DFT results

GaZnY in P6_3mc, No. 186, 4 GPa / MS-B86bl / average DOS within approximately ±0.2 eV of the Fermi level: 0.173 states/eV per atom
BeLi2S2 in Ibam, No. 72 / r²SCAN / ΔHf: -1.34 eV/atom
hexagonal dilithium peroxide / r²SCAN / unit-cell edge length a: 3.112 Å / c lattice constant: 7.595 Å / mass density: 2.392 g cm⁻³ / average nearest-neighbor distance: 1.783 Å; vs measured: a = 3.164, c = 7.724 Å (diffraction), density = 2.26 g/cm³
Ta3ZnB8 in P6/mmm, No. 191 / PET-OMat-S (machine-learned potential) (remark: doubtful: the cell is unstable against strain in DFT) / elastic tensor component C11: 546.5 GPa / elastic tensor component C12: 66.56 GPa / elastic tensor component C13: 154.5 GPa / elastic tensor component C33: 344.4 GPa / elastic tensor component C44: -378.4 GPa
AgYSSe in Cmm2, No. 35, +0.75% [010] uniaxial strain / r2SCANh / calculated min. direct gap: 1.897 eV
Cu6MoTi2 in P6/mmm, No. 191 / PET-MAD-S 1.6 (machine-learned potential) / compression modulus: 144 GPa
MgZnAl in Imma / GGA-PBEsol / electrical resistivity at 300 K: 9.1 μΩ cm
GaAlZn2Ag2S6 in P1, No. 1 / PET-MAD-S 1.6 (machine-learned potential) / mean atomic volume: 20.8 Å³/atom